Simulation summary

BLYP predicts that B1 ScN has a bulk modulus K of 184 GPa. Experimentally, it has a bulk modulus of 221 GPa (powder, synchrotron XRD in a diamond anvil cell to 53.9 GPa).
DFT-LDA predicts that MgY2Ge2 (P4/mbm) (+3% biaxial strain in the (100) plane) has a mean density of states in a window of roughly ±0.2 eV centred on EF of 0.310 states/eV per atom, a strain energy Es of 18.41 meV atom⁻¹ and a ⟨σ∥⟩ (tension positive) of 4.379 GPa.